{"formula": "Pb₃GeS₂SeTe", "sg": "I4mm, no. 107", "xc": "PET-MAD-S 1.6 (machine-learned potential)", "remark": "without LO-TO splitting", "highest zone-center phonon frequency [cm⁻¹]": 245}
{"formula": "HgO", "sg": "I4/mmm, no. 139", "xc": "HSE06", "remark": "doubtful: it includes the strain energy of another functional's geometry", "formation energy [eV per atom]": -0.1, "observed": "HgO (Pnma): formation enthalpy = -90.79 kJ/mol (298 K)"}
{"formula": "Ta₂FeIr₃", "sg": "Cmmm, no. 65", "xc": "PET-OMat-S (machine-learned potential)", "bulk modulus [GPa]": 274}
{"formula": "KCO2H", "sg": "Cmcm", "case": "-2% biaxial strain in the (100) plane", "xc": "optPBE-vdW", "mean electron effective mass [electron masses]": 2.73}
{"formula": "Cd₂Zn₄S₃Se₃", "sg": "P3m1, no. 156", "xc": "PBEsol", "elastic Debye temperature [K]": 260.4}
{"formula": "NaAu₃HfTe₄", "sg": "P4̄3m, no. 215", "xc": "r2SCAN", "mean electron effective mass [electron masses]": 0.14}
{"formula": "CaWS4", "sg": "P2/c", "xc": "PBEsol", "formation energy [eV per atom]": -0.9}
{"formula": "TaIr₂In", "sg": "P4/mmm, no. 123", "xc": "PET-OMat-S (machine-learned potential)", "lowest optical phonon at the zone centre (negative if imaginary) [cm⁻¹]": 84.61}
{"formula": "Si3P4", "sg": "P-43m", "case": "on the lattice of Si3As4", "xc": "PBEsol", "Poisson's ratio (Hill average)": 0.118, "longitudinal speed of sound in a polycrystal [km/s]": 6.421, "transverse speed of sound in a polycrystal [km/s]": 4.226, "elastic Debye temperature [K]": 497.9}
{"formula": "Fe₂Sn", "sg": "P3̄m1, no. 164", "case": "non-spin-polarized", "xc": "HSE06", "remark": "doubtful", "calculated band gap [eV]": 0.9}
{"formula": "Pt₅Cu", "sg": "P4/mmm, no. 123", "xc": "vdW-DF-cx", "formation energy [eV per atom]": 0.0}
{"formula": "KS", "sg": "P-62m", "xc": "rSCAN", "calculated band gap [eV]": 1.7}
{"formula": "ZrWCSi", "sg": "R3m, no. 160", "xc": "HSE06", "calculated band gap [eV]": 0.0}
{"formula": "Sr5Bi2OTe", "sg": "P4/mmm", "case": "at 1.5 GPa", "xc": "r2SCAN", "lattice constant a [Å]": 4.925, "lattice constant c [Å]": 12.00, "density [g/cm³]": 5.702, "mean distance to the nearest neighbour [Å]": 2.964, "shortest distance from Te to its first shell of neighbours [Å]": 3.174, "longest distance from Te to its first shell of neighbours [Å]": 3.482}
{"formula": "C₁₁H₇N", "sg": "P2₁, no. 4", "xc": "non-SCC DFTB+LJ (tight binding)", "calculated smallest direct gap [eV]": 3.352}
{"formula": "Na₂ZnBr₄", "sg": "Cmmm, no. 65", "case": "+2% biaxial strain in (001), no Poisson relaxation", "xc": "GLLB-SC", "calculated band gap [eV]": 5.5}
{"formula": "C6Br6", "sg": "P21/c", "xc": "r²SCAN+D3(BJ)-ATM+SOC", "hole mass (harmonic mean over directions) [m_e]": 2.335}
{"formula": "HgPbSe₂", "sg": "P4̄m2, no. 115", "xc": "LDA", "volume [Å³ per atom]": 32}
{"formula": "Ga₆N₂P₃As", "sg": "Cm, no. 8", "xc": "PBEsol", "formation energy [eV per atom]": -0.3}
{"formula": "Mn₂B", "sg": "Fddd, no. 70", "case": "(100) in-plane biaxial strain of -1.5%", "xc": "r2SCAN", "lattice constant a [Å]": 4.141, "lattice constant b [Å]": 6.971, "lattice constant c [Å]": 13.95, "density [g/cm³]": 7.960, "mean distance to the nearest neighbour [Å]": 2.086, "shortest distance from B to its first shell of neighbours [Å]": 2.027, "observed": "unstrained Mn2B (orthorhombic, FeCrB type, Fddd): density = 7.19 g/cm³ (single crystal, X-ray diffraction)"}
{"formula": "BaCa2Al", "sg": "Cmcm", "xc": "r2SCAN", "bulk modulus [GPa]": 20}
{"formula": "Sc₂AgGa₂", "sg": "P4/mbm, no. 127", "xc": "HSE06", "bulk modulus [GPa]": 86}
{"formula": "LiInGe", "sg": "F4̄3m, no. 216", "case": "at the lattice parameters of LiInSn", "xc": "MACE-MPA-0 (machine-learned potential)", "bulk modulus [GPa]": 15}
{"formula": "Mo2WRu4Co", "sg": "C2/m", "case": "at 10 GPa", "xc": "PBEsol", "volume [Å³ per atom]": 13}
{"formula": "DyIrInGa₄", "sg": "P4/mmm, no. 123", "xc": "PBEsol", "volume [Å³ per atom]": 18}
{"formula": "Li₃AsO₄", "sg": "P4̄3n, no. 218", "case": "(001) in-plane biaxial strain of +3%", "xc": "LAK", "median energy of the optical transitions [eV]": 11.23}
{"formula": "TaVPt₂Se₈", "sg": "P1̄, no. 2", "xc": "r²SCAN+rVV10", "calculated band gap [eV]": 0.0}
{"formula": "GaAlSe3", "sg": "Cmc21", "xc": "PET-OMat-S+D3(BJ) (machine-learned potential)", "bulk modulus [GPa]": 38}
{"formula": "Hf2ZrTiO8", "sg": "P-42m", "xc": "MACE-MPA-0 (machine-learned potential)", "volume [Å³ per atom]": 11}
{"formula": "PtNi₂Si₄", "sg": "R3̄m, no. 166", "xc": "vdW-DF-cx", "formation energy [eV per atom]": -0.5}
{"formula": "Ta₃Cr₂Mo₄", "sg": "P3̄m1, no. 164", "case": "+1.5% [11̄00] uniaxial strain", "xc": "PBEsol", "volume [Å³ per atom]": 15}
{"formula": "gamma-InSe", "sg": "R3m, no. 160", "xc": "rVV10", "formation energy [eV per atom]": -0.5, "observed": "formation enthalpy = -118 kJ/mol (at 298 K)"}